Simulation summary

Compound; Symmetry; System; measured; Functional; Remark; Average volume per atom [A^3/atom]
wolframite-type zinc tungstate; -; ε_[010] = +2%, uniaxial; unstrained ZnWO4 (P2/c): volume 11.03 Å³/atom (diffraction); DFT (LDA); -; 10.7
Sn3Si3GeC3; Cm; -; -; hybrid DFT (HSE06); -; 16.8
WCu3; Pm-3m; -; -; N12; doubtful; 12.9
Si2CN4; Aea2; ε_[100] = -1.2%, uniaxial; -; hybrid DFT (HSE06); -; 13.1
V2CSn MAX phase; -; -; -; DFT-PBEsol; -; 13.1
mercury peroxide; Pa-3; -; HgO2 (Pbca): volume 14.62 Å³/atom (diffraction); DFT (r2SCAN); -; 13.8
TaNiGa; I4mm; -; -; hybrid DFT (HSE06); -; 14.0
magnesium orthogermanate; Fd-3m; -2% (001) biaxial strain; unstrained Mg2GeO4 (Fd-3m): volume 10.01 Å³/atom (diffraction); DFT (LDA); -; 9.5
SnGe; P-3m1; -; -; DFT (LDA); -; 27.8
RhPt2Sn; P4/mmm; -; -; DFT-PBEsol; -; 15.6
In4AlP4Sb; R3m; -; -; DFT-PBEsol; -; 26.1
C49 HfSi2; Cmcm; -; volume 16.23 Å³/atom (diffraction); vdW-DF3-opt1; -; 16.1
HfTiGe; I4/mmm; -; -; SevenNet-l3i5 (machine-learned potential); -; 17.9
SrHgCu2As2; P-3m1; -; -; r2SCAN+SOC; -; 19.9
GaAl4PAs4; Imm2; 1.5 GPa; -; rMS-RPBEl; -; 22.5
CuAlSnSe4; I-4; +2% (001) biaxial strain; -; DFT-PBEsol; -; 24.7
Cd4SSeTe2; P-42m; -; -; DFT-PBEsol; -; 30.1
Ba2SrMg; P4/mmm; -; -; DFT-PBEsol; -; 47.8
CsKFeGeTe4; I222; -; -; DFT (r2SCAN); -; 35.8
Sc3Ga; Pm-3m; -; -; SevenNet-0 (machine-learned potential); -; 21.3
BaLaCd2Zn2; P-3m1; -; -; DFT-PBEsol; -; 26.7
W2FeB2; Immm; -; -; DFT-PBEsol; -; 10.1
La2RuPd; Amm2; -; -; DFT (r2SCAN); -; 24.4
AgInCl4; I-4; at 3 GPa; -; DFT-PBEsol; -; 24.2